Computed values

Task: estimate the RPBE result for NaNO2 (space group Imm2).
Answer: isotropic shear modulus 9.89 GPa, isotropic Young's modulus 25.3 GPa, isotropic Poisson's ratio 0.280, elastic constant C11 23.2 GPa, elastic constant C12 9.6 GPa and elastic constant C13 11.5 GPa

Q: What does r²SCAN+D3 give for fcc Ca (space group Fm-3m)?
A: The isotropic shear modulus is 9.11 GPa, the isotropic Young's modulus is 23.4 GPa, the isotropic Poisson's ratio is 0.285, the elastic constant C11 is 23.0 GPa, the elastic constant C12 is 15.7 GPa and the elastic constant C13 is 15.7 GPa.
Experiment gives it a shear modulus of 7.85 GPa (0 K), a Young's modulus of 19.6 GPa (α (Cu type, fcc), 348 K), a Poisson's ratio of 0.305, a C11 of 28 GPa and a C12 of 16 GPa (single crystal).

Task: estimate the BLYP result for CaTi2O4-type magnesium chromite.
Answer: isotropic shear modulus 82.9 GPa, isotropic Young's modulus 214 GPa, isotropic Poisson's ratio 0.292, elastic constant C11 322 GPa, elastic constant C12 107 GPa and elastic constant C13 67.1 GPa

Q: What does optB86b-vdW give for tetragonal Pb2CsBr5?
A: The isotropic shear modulus is 10.9 GPa, the isotropic Young's modulus is 27.4 GPa, the isotropic Poisson's ratio is 0.253, the elastic constant C11 is 38.4 GPa, the elastic constant C12 is 22.3 GPa and the elastic constant C13 is 10.2 GPa.

Task: estimate the revPBE result for strontium dinitrate (space group Pa-3, cubic).
Answer: isotropic shear modulus 7.04 GPa, isotropic Young's modulus 18.7 GPa, isotropic Poisson's ratio 0.330, elastic constant C11 25.6 GPa, elastic constant C12 14.7 GPa and elastic constant C13 14.7 GPa
Experiment gives Sr(NO3)2 (Pa-3) a shear modulus of 13.8 GPa (298 K, Hill average of single-crystal elastic constants), a Young's modulus of 30.9 GPa (293 K, Hill average of single-crystal elastic constants), a Poisson's ratio of 0.347 (293 K, Hill average of single-crystal elastic constants), a C11 of 42.5 GPa (at 293 K) and a C12 of 29.2 GPa (at 293 K).

Q: What does PBE0 give for goslarite (ZnSO4·7H2O)?
A: The isotropic shear modulus is 11.9 GPa, the isotropic Young's modulus is 30.8 GPa, the isotropic Poisson's ratio is 0.295, the elastic constant C11 is 39.1 GPa, the elastic constant C12 is 19.6 GPa and the elastic constant C13 is 18.3 GPa.

Q: What does r2SCAN meta-GGA give for MAX-phase AlTi2N?
A: The isotropic shear modulus is 130 GPa, the isotropic Young's modulus is 310 GPa, the isotropic Poisson's ratio is 0.192, the elastic constant C11 is 339 GPa, the elastic constant C12 is 72.0 GPa and the elastic constant C13 is 93.8 GPa.
As measured, it has a shear modulus of 120 GPa (speed of sound), a Young's modulus of 235 GPa (ceramic, approximate; hot pressed at 1300 C, about 96% AlTi2N with minor Ti3Al, TiN, Ti3AlN, ultrasonic) and a Poisson's ratio of 0.18 (MAX phase, hexagonal).

Q: What does vdW-DF3-opt2 give for intermetallic CaZn2 (space group Imma, orthorhombic)?
A: The isotropic shear modulus is 24.4 GPa, the isotropic Young's modulus is 62.7 GPa, the isotropic Poisson's ratio is 0.284, the elastic constant C11 is 108 GPa, the elastic constant C12 is 17.2 GPa and the elastic constant C13 is 37.9 GPa.

Task: estimate the DFT (PBEsol) result for delafossite palladium cobalt oxide (space group R-3m, rhombohedral).
Answer: isotropic shear modulus 91.1 GPa, isotropic Young's modulus 242 GPa, isotropic Poisson's ratio 0.327, elastic constant C11 339 GPa, elastic constant C12 138 GPa and elastic constant C13 158 GPa

Task: estimate the r2SCAN meta-GGA result for K2CaC2O6 (space group R-3m, rhombohedral).
Answer: isotropic shear modulus 24.3 GPa, isotropic Young's modulus 63.4 GPa, isotropic Poisson's ratio 0.301, elastic constant C11 130 GPa, elastic constant C12 41.1 GPa and elastic constant C13 32.5 GPa

Task: estimate the revPBE result for Re2P (rhenium phosphide) (space group Pnma, orthorhombic).
Answer: isotropic shear modulus 181 GPa, isotropic Young's modulus 451 GPa, isotropic Poisson's ratio 0.242, elastic constant C11 619 GPa, elastic constant C12 197 GPa and elastic constant C13 183 GPa

Task: estimate the PBE+D3 result for hexavanadium tridecaoxide (space group C2/m, monoclinic).
Answer: isotropic shear modulus 67.1 GPa, isotropic Young's modulus 178 GPa, isotropic Poisson's ratio 0.328, elastic constant C11 285 GPa, elastic constant C12 164 GPa and elastic constant C13 95.1 GPa

Task: estimate the BEEF-vdW result for thenardite-type cadmium orthosilicate.
Answer: isotropic shear modulus 39.8 GPa, isotropic Young's modulus 106 GPa, isotropic Poisson's ratio 0.334, elastic constant C11 159 GPa, elastic constant C12 52.2 GPa and elastic constant C13 115 GPa

Q: What does BLYP give for skutterudite Ru4PrP12?
A: The isotropic shear modulus is 91.9 GPa, the isotropic Young's modulus is 225 GPa, the isotropic Poisson's ratio is 0.223, the elastic constant C11 is 252 GPa, the elastic constant C12 is 76.5 GPa and the elastic constant C13 is 76.5 GPa.

Task: estimate the vdW-DF-cx result for cobalt triphosphide (space group Im-3, cubic).
Answer: isotropic shear modulus 122 GPa, isotropic Young's modulus 291 GPa, isotropic Poisson's ratio 0.197, elastic constant C11 337 GPa, elastic constant C12 72.2 GPa and elastic constant C13 72.2 GPa

Task: estimate the BLYP result for hcp Ru (space group P63/mmc).
Answer: isotropic shear modulus 163 GPa, isotropic Young's modulus 408 GPa, isotropic Poisson's ratio 0.249, elastic constant C11 480 GPa, elastic constant C12 158 GPa and elastic constant C13 155 GPa
Experimentally, it has a shear modulus of 170 GPa (hexagonal, 293 K), a Young's modulus of 432 GPa (hcp), a Poisson's ratio of 0.25 (hcp, 298 K, annealed), a C11 of 569.9 GPa (hcp, single crystal, 173 K), a C12 of 187.4 GPa (hexagonal, single crystal, 293 K, ultrasonic) and a C13 of 168 GPa (hcp, 300 K).

Task: estimate the PBE+U result for Fe4O5 (space group Cmcm).
Answer: isotropic shear modulus 47.5 GPa, isotropic Young's modulus 130 GPa, isotropic Poisson's ratio 0.366, elastic constant C11 305 GPa, elastic constant C12 110 GPa and elastic constant C13 103 GPa

Task: estimate the r²SCAN+rVV10 result for phenakite (beryllium orthosilicate).
Answer: isotropic shear modulus 103 GPa, isotropic Young's modulus 263 GPa, isotropic Poisson's ratio 0.273, elastic constant C11 336 GPa, elastic constant C12 144 GPa and elastic constant C13 93.0 GPa
When it is measured, the shear modulus is 98.9 GPa (phenacite, single crystal, 298 K, isotropic average), the C11 is 341.9 GPa (phenacite, single crystal, 298 K), the C12 is 148 GPa (phenacite, single crystal, 298 K) and the C13 is 136 GPa.

Task: estimate the vdW-DF-cx result for C49 zirconium disilicide.
Answer: isotropic shear modulus 101 GPa, isotropic Young's modulus 241 GPa, isotropic Poisson's ratio 0.198, elastic constant C11 246 GPa, elastic constant C12 81.0 GPa and elastic constant C13 94.4 GPa
Experiment gives ZrSi2 (Cmcm) a Young's modulus of 270 GPa (orthorhombic) and a Poisson's ratio of 0.22.

Q: What does r²SCAN+D3 give for Re2C (rhenium carbide) (space group P6_3/mmc, hexagonal)?
A: The isotropic shear modulus is 289 GPa, the isotropic Young's modulus is 709 GPa, the isotropic Poisson's ratio is 0.228, the elastic constant C11 is 784 GPa, the elastic constant C12 is 240 GPa and the elastic constant C13 is 215 GPa.

Q: What does PBE+D3 give for NH4Cl (space group P-43m)?
A: The isotropic shear modulus is 15.0 GPa, the isotropic Young's modulus is 38.0 GPa, the isotropic Poisson's ratio is 0.266, the elastic constant C11 is 48.4 GPa, the elastic constant C12 is 16.5 GPa and the elastic constant C13 is 16.5 GPa.

Task: estimate the r²SCAN+rVV10 result for huntite-type gadolinium ferroborate.
Answer: isotropic shear modulus 55.8 GPa, isotropic Young's modulus 152 GPa, isotropic Poisson's ratio 0.362, elastic constant C11 337 GPa, elastic constant C12 196 GPa and elastic constant C13 115 GPa

Task: estimate the BEEF-vdW result for FeSi-type cobalt monosilicide.
Answer: isotropic shear modulus 116 GPa, isotropic Young's modulus 296 GPa, isotropic Poisson's ratio 0.272, elastic constant C11 366 GPa, elastic constant C12 141 GPa and elastic constant C13 141 GPa
In experiments on it, the C11 is 345.3 GPa (single crystal, 300 K) and the C12 is 133.2 GPa (single crystal, 6.5 K, sound velocities).

Q: What does RPBE give for skutterudite rhodium triantimonide?
A: The isotropic shear modulus is 49.7 GPa, the isotropic Young's modulus is 124 GPa, the isotropic Poisson's ratio is 0.248, the elastic constant C11 is 161 GPa, the elastic constant C12 is 42.2 GPa and the elastic constant C13 is 42.2 GPa.